First-principles data

Crystal  Symmetry  Case  Method  Remark  Result  measured
(010) Ba$_{2}$CaAg$_{2}$S$_{4}$ surface  C2/m, No. 12  4.0 Å film  HSE06  -  theoretical lowest direct bandgap 2.690 eV  -
YScCu2O4  P-3m1  (11-20) surface, 5.0 Å film  PBEsol  -  theoretical lowest direct bandgap 1.841 eV  -
Ag3PSe4  Pmn21  (100) surface, 11.8 Å film  HSE06  -  theoretical lowest direct bandgap 2.116 eV  -
(010) LuH$_{2}$O$_{2}$Cl surface  P2$_{1}$/m, No. 11  5.2 Å film  HSE12  -  theoretical lowest direct bandgap 6.258 eV  -
(010) In$_{3}$As$_{2}$Sb surface  Cmc2$_{1}$, No. 36  11.4 Å film  HISS+SOC  -  theoretical lowest direct bandgap 1.233 eV  -
(010) CsHgFCl$_{2}$ surface  P2$_{1}$/m, No. 11  9.0 Å film  optB88-vdW  doubtful: the cells may differ in a second way, such as a distortion that only some of them made, so their differences needn't come from the stated change  theoretical lowest direct bandgap 2.780 eV  -
(010) InAl$_{3}$P$_{3}$As surface  Cm, No. 8  9.9 Å film  PBEsol  -  theoretical lowest direct bandgap 1.190 eV  -
ullmannite-type IrBiSe  -  -  HSE12s+SOC  -  theoretical lowest direct bandgap 1.460 eV  -
Pb3S2Se  Immm  (100) surface, 4.2 Å film  HSEsol+SOC  -  theoretical lowest direct bandgap 2.086 eV  -
(001) Ca$_{2}$LaSbO$_{6}$ surface  P2$_{1}$/c, No. 14  12.3 Å film  r²SCAN+D4  doubtful: the cells may differ in a second way, such as a distortion that only some of them made, so their differences needn't come from the stated change  theoretical lowest direct bandgap 3.359 eV  -
(100) RbKSc$_{2}$As$_{2}$O surface  I4mm, No. 107  8.7 Å film  HSE06  -  theoretical lowest direct bandgap 0.671 eV  -
ZrTiSnS$_{6}$  R3, No. 146  sheet, 1 layer  TASK  -  theoretical lowest direct bandgap 1.647 eV  -
γ-H4NBr  P4/nmm  sheet, 2 layers  HSE06+D3  -  theoretical lowest direct bandgap 5.835 eV; hole effective mass m$_{h}$* harmonically averaged over directions 7.297 m₀  -
(001) CaSnF$_{6}$ surface  Fm$\bar{3}$m, No. 225  12.7 Å film  HSE06  -  theoretical lowest direct bandgap 7.366 eV  -
(101) beta-silver cadmium iodide surface  I$\bar{4}$2m, No. 121  11.3 Å film  HISS  -  theoretical lowest direct bandgap 3.724 eV  -
(11$\bar{2}$0) Li$_{4}$BaAs$_{2}$ surface  R$\bar{3}$m, No. 166  11.1 Å film  GW (G₀W₀@PBEsol)  -  theoretical lowest direct bandgap 1.866 eV  -
BiSb$_{2}$GaSe$_{6}$  Cm, No. 8  -  rVV10  -  theoretical lowest direct bandgap 0.566 eV  -
SrAu$_{2}$SiSe$_{4}$  I222, No. 23  -  HSE06  -  theoretical lowest direct bandgap 2.312 eV  -
In4GaAs3Sb2  Cm  (010) surface, 8.7 Å film  HSE06  -  theoretical lowest direct bandgap 1.429 eV  -
Cu2O  P43212  -  r²SCAN+D3(BJ)-ATM  doubtful: the gap is so narrow that the bands may be crossed or inverted  theoretical lowest direct bandgap 0.263 eV  Cu2O (Pn-3m): band gap 2.1 eV (direct)
Ca3SeC3  P-6m2  (11-20) surface, 10.1 Å film  HSE06  -  theoretical lowest direct bandgap 1.207 eV  -
(101) SnGe$_{2}$ surface  I4$_{1}$/amd, No. 141  8.2 Å film, hydrogen-capped  HSE06  -  theoretical lowest direct bandgap 1.099 eV  -
PbCdSnS$_{3}$  P3m1, No. 156  -  PBEsol+D3  -  theoretical lowest direct bandgap 0.492 eV  -
cadmium metastannate  R3c, No. 161  -  HISS+SOC  -  theoretical lowest direct bandgap 3.557 eV; hole effective mass m$_{h}$* harmonically averaged over directions 2.103 m₀  CdSnO3 (Pnma): band gap 3.0 eV (powder)
Be2Zn3Se5  R3m  (11-20) surface, 5.8 Å film  HSE06  -  theoretical lowest direct bandgap 3.152 eV  -
(100) InAl$_{4}$PSb$_{4}$ surface  I$\bar{4}$, No. 82  14.4 Å film  MGGAC  -  theoretical lowest direct bandgap 1.009 eV  -
(110) lanthanum dititanate surface  C2/m, No. 12  5.8 Å film  HISS  -  theoretical lowest direct bandgap 5.792 eV  bulk La2Ti2O7 (monoclinic perovskite, P21): band gap 3.8 eV
InGaAl2P4  I-42m  (100) surface, 13.9 Å film  PBEsol  -  theoretical lowest direct bandgap 1.315 eV  -
(11$\bar{2}$0) cesium dibromoiodide surface  R$\bar{3}$m, No. 166  12.8 Å film  vdW-DF3-opt1  -  theoretical lowest direct bandgap 1.798 eV  -
BaAs2Te2Se6  P-1  (110) surface, 13.0 Å film  HSE06  -  theoretical lowest direct bandgap 1.655 eV  -
(110) ordered In$_{0.5}$Ga$_{0.5}$Sb surface  Pmc2$_{1}$, No. 26  11.6 Å film  rev-vdW-DF2  -  theoretical lowest direct bandgap 0.562 eV  bulk In0.5Ga0.5Sb (alloy, F-43m): band gap 0.34 eV
(10$\bar{1}$0) CdSn$_{3}$Se$_{4}$ surface  R$\bar{3}$m, No. 166  6.0 Å film  r2SCAN  -  theoretical lowest direct bandgap 0.329 eV  -